compound	symmetry	case	observed	theory	remark	result
GaScN2	R-3m, #166	-	-	DFT-PBE	doubtful	average electronic part of the relative permittivity 10.06; orientationally averaged refractive index in the long-wavelength limit 3.172
Tl3I2Br	P-6m2, #187	-	-	DFT-PBEsol	-	average electronic part of the relative permittivity 5.234
AlGaN2	P3m1, #156	-1.5% isotropic strain within the (0001) plane	Al0.5Ga0.5N (alloy, P63mc): electronic permittivity = 4.4 (film, in the basal plane, infrared ellipsometry)	DFT-r2SCAN	-	average electronic part of the relative permittivity 4.721; orientationally averaged refractive index in the long-wavelength limit 2.173; linear birefringence (e-ray index minus o-ray index) 0.050
PtRb2C2	P-3m1, #164	with the lattice vectors of K2PtC2	-	DFT-PBE	doubtful	average electronic part of the relative permittivity 6.789; orientationally averaged refractive index in the long-wavelength limit 2.606
WAu2S4	P-42m, #111	+3% uniaxial deformation along [110]	-	PBE+D3(BJ)	doubtful	average electronic part of the relative permittivity 7.210; orientationally averaged refractive index in the long-wavelength limit 2.685
In2Sc2YN5	Imm2, #44	-2% isotropic strain within the (001) plane	-	DFT (LDA)	doubtful	average electronic part of the relative permittivity 9.874; orientationally averaged refractive index in the long-wavelength limit 3.142
Tl3AsSe3	R3m, #160	+1% isotropic strain within the (10-10) plane	unstrained Tl3AsSe3 (R3m): refractive index = 3.15 (single crystal, at 3390 nm, light polarised perpendicular to [100])	DFT-PBE	doubtful	average electronic part of the relative permittivity 10.24; orientationally averaged refractive index in the long-wavelength limit 3.200
ZnCdTe2	P3m1, #156	-	-	DFT-PBEsol	doubtful	average electronic part of the relative permittivity 9.359; orientationally averaged refractive index in the long-wavelength limit 3.059
AsCl5	P21/c	-	-	PBE+D3(BJ)	-	average electronic part of the relative permittivity 3.126; orientationally averaged refractive index in the long-wavelength limit 1.768
BN	F-43m, #216	at 3 GPa	BN (F-43m) at ambient pressure: electronic permittivity = 4.5, refractive index = 2.1 (300 K, infrared); BN (hexagonal layered (hBN), P63/mmc) at ambient pressure: size of the birefringence = 0.9 (single crystal, at 250 nm, optically negative, imaging spectroscopic ellipsometry)	DFT-PBE	-	average electronic part of the relative permittivity 4.606; orientationally averaged refractive index in the long-wavelength limit 2.146; linear birefringence (e-ray index minus o-ray index) 0.000
anatase TiO2	-	applied [110]–[001] shear of +3%	unstrained TiO2 (anatase, I41/amd): electronic permittivity = 6.25 (at 600 nm), refractive index = 2.55 (powder)	DFT-PBEsol	-	average electronic part of the relative permittivity 6.717; orientationally averaged refractive index in the long-wavelength limit 2.592
anatase-type ZrO2	I41/amd	-2.25% uniaxial strain along [001], other dimensions held	unstrained ZrO2 (baddeleyite, P21/c): size of the birefringence = 0.07 (single crystal, at 589 nm); unstrained ZrO2 (phase not stated): electronic permittivity = 4.8 (from refractive index squared), refractive index = 2.2 (mean index)	DFT-PBE	-	average electronic part of the relative permittivity 4.423; orientationally averaged refractive index in the long-wavelength limit 2.103; linear birefringence (e-ray index minus o-ray index) -0.052